Calculations on Ti2Ru4Ni2B in I4/mmm with LDA yield a N(E) within ~0.2 eV of E$_F$ of 0.564 states/eV per atom.
With HSE06, we obtain for BaHfSb2O8 in C2/m (+1.5% biaxial strain in the (001) plane) a calculated E$_g$ of 4.25 eV.
With vdW-DF2, we obtain for SeF6 in Im-3m (at 6 GPa) a mean atomic volume of 13.3 Å³/atom.
With PBEsol+DMFT, we obtain for Ti$_2$Co$_4$GaAl in #123 (ordering with P4/mmm symmetry, 100% of pairs unlike) a largest paramagnetic-state d-shell local moment at long times of 0.361 μB, a largest instantaneous d-shell moment m$_{inst}$ of 1.581 μB and a QP mass enhancement of 1.688.
With r²SCAN, we obtain for HfTiRh$_6$ in #123 (+1.2% equibiaxial strain in (001)) an out-of-plane strain normal to (001) of -1.182 %.
Calculations on NpAl$_2$ in #227 with HSE06 yield a N(E) within ~0.2 eV of E$_F$ of 0.406 states/eV per atom, a spin polarization around the Fermi energy of 5.29 % and a maximum spin magnetic moment on a single atom of 3.874 μB. When NpAl2 (Fd-3m) is measured, the ordered moment is 1.52 μB (polycrystal, for Np, 237Np Mössbauer hyperfine field).
With PBEsol+DMFT, we obtain for CrNbN2 in Cm a largest paramagnetic-state d-shell local moment at long times of 2.593 μB and a largest instantaneous d-shell moment m$_{inst}$ of 2.872 μB.
Calculations on C$_{20}$H$_8$O$_2$ in #14 with LDA yield a calculated E$_g$ of 1.92 eV.
Calculations on B$_3$AlP$_3$As in #25 with GFN1-xTB (tight binding) yield an elastic-constant Debye temperature T$_D$ of 649.9 K.
With CAM-B3LYP, we obtain for wurtzite-derived beta-copper(I) gallium oxide (-1.6% strain applied along the [001] axis) a threshold energy for strong absorption (10 per micrometer) of 4.590 eV, a R at 589 nm of 9.558 %, a n(589 nm) of 1.895, an extinction coefficient at 589 nm of 0.000, a n(193 nm) of 2.062 and an extinction coefficient at 193 nm of 0.447.
With r2SCAN+rVV10, we obtain for InAlWO6 in P-31c a hole effective mass m$_h$* harmonically averaged over directions of 1.736 m_0.
Calculations on TaRu7 in Fm-3m with r²SCAN yield a N(E) within ~0.2 eV of E$_F$ of 0.940 states/eV per atom.
Calculations on Hf$_4$ZrSnN$_8$ in #38 (+2.4% strain applied along the [010] axis) with r²SCAN yield a mean atomic volume of 12.2 Å³/atom.
With LDA, we obtain for Zr$_8$Co$_3$Cu in #21 (+1% equibiaxial strain in (010)) a N(E) within ~0.4 eV of E$_F$ of 1.240 states/eV per atom.
Calculations on Sr2Pd4As3 in I-4m2 (+0.5% biaxial strain in the (001) plane) with r²SCAN yield a N(E) within ~0.2 eV of E$_F$ of 0.383 states/eV per atom, an energy relative to the unstrained structure of 0.301 meV/atom and a direction-averaged in-plane stress σ$_{ip}$ (positive for tension) of 0.676 GPa.
Calculations on RuCo3NiAg3 in P1 (P1 order with 53% unlike pairs) with r²SCAN yield a N(E) within ~0.4 eV of E$_F$ of 0.787 states/eV per atom, a spin polarization around the Fermi energy of -57.08 % and a maximum spin magnetic moment on a single atom of 2.076 μB.